| Formula | Space group | Case | Method | Atomic volume [Å^3/atom] | experiment |
|---|---|---|---|---|---|
| Cr3Mn3As2 | C2 | - | PBE | 12.7 | - |
| Al₄Ba | I4/mmm | +4.5% isotropic strain within the (001) plane | PBE+D3 | 24.6 | - |
| BiHfKO₆Sr | F4̄3m | +1.5% isotropic strain within the (111) plane | PBE | 14.8 | - |
| AlGa3O6 | R3 | - | PBE | 9.7 | - |
| BaCaO₆Ti₂ | P4/mmm | +4.5% isotropic strain within the (001) plane | PBEsol | 12.8 | - |
| HgMgS₂ | R3m | -3.6% isotropic strain within the (0001) plane | LDA | 22.5 | - |
| Pb3VN3 | Cmcm | - | PBEsol | 18.1 | - |
| cubic boron monoarsenide | F4̄3m | +0.5% isotropic strain within the (001) plane | SevenNet-l3i5 (machine-learned potential) | 14.1 | unstrained BAs (F-43m): volume 13.63 Å³/atom (diffraction) |
| C₅GeSi₄ | Cm | -1.5% [010] uniaxial strain | PET-OMAD-S (machine-learned potential) | 10.5 | - |
| Fe2PtNi | Pmmm | +3% biaxial strain in the (001) plane | PBEsol | 12.7 | - |
| Pb3HfSn2O9 | P4/mmm | - | PBEsol | 13.6 | - |
| As₂Ga₇P₅ | R3m | +3% isotropic strain within the (101̄0) plane | GFN1-xTB (tight binding) | 23.8 | - |
| wurtzite SiGe | P63mc | - | Tersoff (force field) | 21.3 | - |
| lithium osmate | R3̄c | -3% isotropic strain within the (0001) plane | PBEsol | 9.5 | - |
| Pb2CdSeTe2 | P-3m1 | - | PBE | 31.3 | - |
| Fe₂MnNi₃ | P4/mmm | +0.5% isotropic strain within the (001) plane | PBEsol | 10.8 | - |
| GePb₅Sn₂ | P3m1 | +0.75% [0001] uniaxial strain | PBEsol | 37.2 | - |
| AuNa₃ | Fm3̄m | - | PBEsol | 23.6 | - |
| HfMn4P2 | Pmn21 | - | PBE | 12.2 | - |
| As₃RbZn₄ | P4/mmm | +0.75% isotropic strain within the (001) plane | PBE | 23.5 | unstrained As3RbZn4 (P4/mmm): volume 22.52 Å³/atom (200 K, diffraction) |
| ScLi2 | I4/mmm | - | PBEsol | 19.9 | - |
| Mg₄SeTe₃ | P4mm | - | rev-vdW-DF2 | 28.9 | - |
| Sr2IrVO6 | I4/m | +3% biaxial strain in the (110) plane | PBE | 12.5 | - |
| C₃Mo₃Sn₂Zr₂ | P3m1 | under 12 GPa pressure | PBE | 16.7 | - |